1. thortveitite-type manganous pyrophosphate: r²SCAN density 3.74 g/cm³, cohesive energy 5.35 eV/atom [experiment: density 3.707 g/cm³]
2. cubic Cs2NaScI6 in Fm-3m, #225: r2SCAN+rVV10 density 4.34 g/cm³, energy above competing phases 14 meV/atom, cohesive energy 3.17 eV/atom
3. monoclinic MgAu2RhO4 in P2/m, #10: r²SCAN (remark: the magnetic order is undecided) magnetic moment 0.0 μB/atom
4. orthorhombic K2PtO2 in Immm, #71: GGA-PBE formation energy -1.0 eV/atom
5. hexagonal Zr5GeSb3 in P6_3/mcm, #193: GGA-PBE formation energy -0.8 eV/atom
6. tetragonal magnesium telluride in P4_2/mnm, #136: r2SCAN+rVV10 volume 35 Å³/atom [experiment: MgTe (P63mc): volume 32.42 Å³/atom (diffraction)]
7. tetragonal ordered PbHf0.5Ti0.5O3 in P4mm, #99: HSE formation energy -2.5 eV/atom
8. rhombohedral caesium germanium chloride in R3m, #160: r²SCAN shear modulus 7 GPa, Young's modulus 17 GPa
9. orthorhombic Sc2BeGeSi in Cmmm, #65: r²SCAN bulk modulus 102 GPa
10. monoclinic RbNiFeF7 in Pc, #7: r2SCAN+U formation energy -2.4 eV/atom
11. ytterbium orthoaluminate perovskite: r²SCAN volume 10 Å³/atom
12. orthorhombic LaGdSc2O6 in Pmn2_1, #31: GGA-PBE density 6.08 g/cm³, energy above competing phases 12 meV/atom, cohesive energy 6.99 eV/atom
13. hexagonal Hf5NiSb3 in P6_3/mcm, #193: r²SCAN formation energy -0.6 eV/atom
14. hexagonal LiPd in P-6m2, #187: r²SCAN magnetic moment 0.0 μB/atom
15. NbOsSi in Pnma: r²SCAN magnetic moment 0.0 μB/atom
16. monoclinic LuAlCl6 in C2/c, #15: r2SCAN+rVV10 formation energy -2.2 eV/atom